Simulation summary

According to r²SCAN, Sc₄PtNi₂Au(112̄0) surface (space group R3̄m, no. 166) (9.1 Å film) has a calculated energy gap of 0.0 eV.
According to PET-OMat-S (machine-learned potential), a neutral Se-on-Ga antisite defect (site 4 of 4) in Ga₄Se₃S (space group C2/m, no. 12) (32-atom cell, from the pure elements) (remark: doubtful: it includes the strain energy of another functional's geometry) has a ΔEf of 2.5 eV.
At the r²SCAN level, Sr₃Ca₄Zn(110) surface (space group P4/mmm, no. 123) (11.0 Å film) shows a density of states within about 0.2 eV of the Fermi energy of 1.184 states/eV per atom.
At the rVV10 level, CoSb₂F₁₂ (cobalt(II) hexafluoroantimonate) (space group P1̄, no. 2) shows an E_f of -2.2 eV per atom.
According to MS1, a Nb atom occupying a Ga lattice site in delafossite copper gallium oxide (14.3% Nb) has a calculated widest DOS gap near the Fermi level EF of 1.072 eV and a calculated HOMO-LUMO gap of 0.000 eV. In the lab, undoped CuGaO2 (R-3m) shows a band gap of 2.55 eV (powder, optical absorption).
According to HSE06, CsRbK₂Ca₄Sb₄ (space group I4mm, no. 107) has a hole effective mass mh* harmonically averaged over directions of 2.119 m_0 and an enthalpy of mixing ΔH_mix from the P4mm end members RbKCa₂Sb₂ and CsKCa₂Sb₂ of 0.303 meV atom⁻¹.
At the v2-sregTM level, the (001) surface of CoSe2 (space group Fd-3m) (11.9 Å film) shows a calculated energy gap of 0.0 eV. As measured, bulk CoSe2 (Pa-3) has a band gap of 0 eV (a metal, no gap).
At the rev-vdW-DF2 level, Ti2ZnSn (space group I4/mmm) (remark: doubtful: it includes the strain energy of another functional's geometry) shows an E_f of -0.2 eV per atom.
At the r²SCAN level, a vanadium atom occupying a Mo lattice site in Ta₅Mo (space group P3̄m1, no. 164) (1 in 6) shows an a of 4.629 Å, a lattice parameter c of 5.677 Å, a doped-site bond distance d_avg, averaged over the 8 nearest neighbours of 2.821 Å and a relative change in volume per atom of -0.286 %.
According to rev-vdW-DF2, BaIrNiAs₂(100) surface (space group I4̄m2, no. 119) (6.0 Å film) (remark: doubtful: it includes the strain energy of another functional's geometry) has an E_surf of 0.9 J/m^2.
At the HSE06 level, HgTl₂SnI₄(010) surface (space group C2/m, no. 12) (4.6 Å film) shows a calculated energy gap of 3.0 eV.
According to r2SCAN+D3(BJ), MgCdSTe (space group P4/mmm, no. 123) has a V/N of 23 Å^3/atom.
According to r²SCAN, Ta8CaPd7 (space group Amm2) (far pair) has a shortest Ca···Ca pair distance d_min of 4.660 Å.
According to r2SCAN+rVV10, CuNiV2O7 (space group Cc) has an E_f of -2.0 eV per atom.
At the r²SCAN level, Nb₅IrRh₄(110) surface (space group P4/mmm, no. 123) (6.0 Å film) shows an E_vac − EF of 4.4 eV.
According to PET-MAD-S 1.6 (machine-learned potential), a neutral Ca monovacancy (site 2 of 2) in Ca₄MgTe₅ (space group R3̄m, no. 166) (30-atom cell, from the pure elements) has a ΔEf of 5.0 eV.
At the r²SCAN level, Y2CoAg (space group P4/mmm) (remark: doubtful) shows a total magnetic moment per atom of 0.2 μB per atom.
According to HSE06, an Au atom occupying an Ag lattice site in Ag₂HgSe₂ (space group P1̄, no. 2) (1 in 14) (remark: doubtful: it includes the strain energy of another functional's geometry) has a substitution energy E_sub of 0.0 eV.
According to GGA-PBEsol, a neutral Si monovacancy (site 8 of 8) in Si₂CGe (space group Pm, no. 6) (32-atom cell) (remark: doubtful: it relaxed to a cell whose proportions differ from the given one's by over 8%) has a density of states within about 0.4 eV of the Fermi energy of 0.173 states/eV per atom.
At the HISS level, La₂Zn₅Al₃ (space group P4̄m2, no. 115) shows a density of states within about 0.4 eV of the Fermi energy of 0.345 states/eV per atom.
At the HSE06 level, a (101) slab of WGe₂ (tungsten digermanide) (space group I4/mmm, no. 139) (12.3 Å film) shows an E_vac − EF of 4.9 eV.
According to HSE12s, the (010) surface of In2B2PAs3 (space group Cm) (5.6 Å film) (remark: doubtful: it includes the strain energy of another functional's geometry) has an E_surf of 0.3 J/m^2.
At the r²SCAN level, the (100) surface of ScPtIn2 (space group I4/mmm) (6.7 Å film) shows an average nearest-neighbor distance of 2.861 Å, a separation of the film's two opposite outermost atomic planes of 4.960 Å and a minimum atomic pair distance r_min of 2.673 Å.
At the MS-B86bl level, AgSbSe(010) surface (space group Pnma, no. 62) (8.6 Å film) shows an E_vac − EF of 4.8 eV.